Compound; Symmetry; Case; expt.; Method; Remark; Mean atomic volume [A^3/atom]
KCuNbN2; P-4m2; -; -; PET-OMat-S (machine-learned potential); -; 18
rhombohedral AlH3; R-3c, rhombohedral; -2.4% biaxial strain in the (0001) plane; unstrained AlH3 (Pnnm): volume = 9.52 Å³/atom (293 K, diffraction); PBE; doubtful; 8
orthorhombic Ni3Ru3TiW; Pmm2, orthorhombic; +3% biaxial strain in the (100) plane; -; PBEsol; -; 13
cubic InS; Fm-3m, cubic; -; InS (Pnnm): volume = 23.29 Å³/atom (diffraction); LDA; -; 21